Within anisotropic Eliashberg theory in r²SCAN, AsNiZr2 [P21/m, monoclinic] is found to have an anisotropic Eliashberg Tc (r2SCAN, with any spin-orbit correction) of 0.1 K.
As2BaMn2 [P-3m1, trigonal] was studied in DFT-HSE06, where its calculated band-gap energy equals 0.82 eV. Experimentally, As2BaMn2 (I4/mmm) has a band gap of 0.86 eV (single crystal, infrared transmission).
Within r²SCAN+rVV10, a (001) slab of In4Pd [P4/nbm, tetragonal] is found to have a workfunction of 3.84 eV.
The (101) surface of V4MoMn [P4/mmm] was studied in DFT-r2SCAN, where its surface energy per unit area equals 2.69 J/m².
A (10-13) slab of InPd2Y [P63/mmc, hexagonal] was studied in DFT-r2SCAN, where its workfunction equals 3.73 eV.
Bi3InTe4 [Pm] was studied in G0W0 from r²SCAN, where its band narrowing at EF from r2SCAN to G0W0 equals -5 %, its G0W0 occupied bandwidth (r2SCAN starting point) equals 6.41 eV and its Z(EF) from r2SCAN-based G0W0 equals 0.741.
Within DFT-HSE06, Cu2GeS2Te2Zn [C2, monoclinic] is found to have a calculated direct band gap of 1.07 eV and a calculated Eg^SOC of 0.96 eV.
sarcopside Fe3O8P2 was studied in r²SCAN+U, where its wavenumber of the softest optical phonon equals 79 cm⁻¹.
Within r²SCAN, for the best-conducting or the mean polarisation, Sb3Se4 [R-3m, rhombohedral] (remark: above a zero of ε1 at 1.03 eV that is too damped to count) is found to have a ħω_p of the lowest plasmon (most conductive polarisation or polarisation average) of 7.39 eV.
Within r²SCAN+U, TiV2O4 [P-1] is found to have a magnetic moment of 0.00 μB per atom.
alpha-ThSi2-type Ge2La was studied in DFT-r2SCAN, where its ΔHf equals -0.75 eV atom⁻¹.
Within DFT-r2SCAN, the (100) surface of LiY2AlO [P4/mmm] is found to have a surface energy per unit area of 1.21 J/m².